DFT (PBE) gives fluorine substituting for oxygen (site 1 of 3) in Te2GeO6 (P21/c) (8.33% F substitution) a net spin magnetization integrated over the cell of 1 μ_B and a largest single-site spin moment (m_max) of 0.114 μ_B.
DFT (PBE) predicts that a (101)-oriented slab of Al2Cu (thickness t ≈ 10 Å) has a lattice parameter along the a axis of 6.063 angstrom, a unit-cell edge length b of 7.791 angstrom, a mean nearest-neighbor separation of 2.518 angstrom and a thickness excluding van der Waals radii of 8.213 angstrom.
DFT (PBEsol) predicts that a (101)-oriented surface of WPt (P4/mmm) (thickness t = 11.4 Å) (remark: doubtful: it includes the strain energy of another functional's geometry) has a surface energy γ of 2.60 J/m2.
In experiments on TeO3 (R-3c), the optical gap is 3.1 eV (at an unstated temperature, by diffuse reflectance). PBE+D3(BJ) gives TeO3 (Pnma) a computed band gap Eg of 1.02 eV.
DFT (PBE) predicts that a neutral oxygen monovacancy (3-fold site) in ordered Sn0.5Si0.5O2 (Cmmm) (calculated in a cell of 24 atoms) has a greatest distance moved by any host atom of 0.235 angstrom.
DFT (PBEsol) gives MgZnSc3AlO8 (R3m) a directionally averaged hole effective mass (harmonic mean) of 1.035 m₀ and a ΔH_mix relative to MgZnAl4O8 (F-43m) and MgZnSc4O8 (F-43m) of 36.83 meV/atom.
When As2Se3 (C2/m) is measured, the volume is 23.13 Å³/atom (diffraction). PBE+D3(BJ) predicts that As2Se3 (C2/m) has a volume per atom of 22.8 Å³ per atom.
SevenNet-l3i5 (machine-learned potential) gives Ba2CaHf2ZrO9 (Amm2) (remark: doubtful: the cell and its end members may not have kept one structure) a ΔH_mix relative to Ba2CaHf3O9 (Amm2) and Ba2CaZr3O9 (Amm2) of 0.98 meV/atom.
optB88-vdW gives a neutral molybdenum monovacancy in TaMoS3Se (P3m1) (calculated in a cell of 24 atoms) a N(E) within ~0.4 eV of EF of 0.540 states/eV per atom.
HSE06 hybrid DFT predicts that In2GaPAs2 (P3m1) has a computed Eg^dir of 0.522 eV.
PET-OMat-S+D3(BJ) (machine-learned potential) gives a neutral tantalum monovacancy in ferroelectric LiTaO3 (40 atoms per supercell, pure elements as reference) a formation enthalpy of 18.15 eV.
PBEsol+D3 predicts that a (110)-oriented surface of Cu4OSe (P-43m) (thickness t = 9.9 Å) has a computed band gap Eg of 0.00 eV.